First-principles data

crystal	space group	method	remark	result	experiment
corundum-type titanium(III) oxide	R-3c	MS2	-	G$_{iso}$ 94.6 GPa; aggregate Young's modulus 249 GPa; isotropic Poisson ratio ν 0.318; C$_{11}$ 350 GPa; C$_{12}$ 155 GPa; C$_{13}$ 182 GPa	shear modulus 94.5 GPa, Poisson's ratio 0.302 (α-Al2O3 type, 296 K, Hill average of single-crystal constants, ultrasonic pulse)
monoclinic gallium telluride	-	r2SCANh	-	ε$_s$ 9.3	static permittivity 9.7 (along c)
cerium dialuminide	Fd-3m	optB88-vdW	-	length of lattice vector a 7.972 Å	a = 8.05 Å (diffraction)
Ba2GdInSe5	Cmc21	GGA-PBE	in its own antiferromagnetic order	net spin moment 0.00 μ_B/atom	-
paraelectric antimony sulfoiodide	-	HSE06+D3	-	G$_{iso}$ 16.4 GPa; aggregate Young's modulus 40.5 GPa; isotropic Poisson ratio ν 0.237; C$_{11}$ 41.8 GPa; C$_{12}$ 13.7 GPa; C$_{13}$ 9.8 GPa	-
C15 TaV$_2$	Fd-3m	GGA-PBEsol	-	cell volume per atom 14.6 Å^3/atom	volume 15.29 Å³/atom (diffraction)
A15 trichromium silicide	-	B3LYP	-	calculated smallest direct gap 0.66 eV	-
copper(I) fluoride	F-43m	B3LYP	-	length of lattice vector a 4.914 Å	-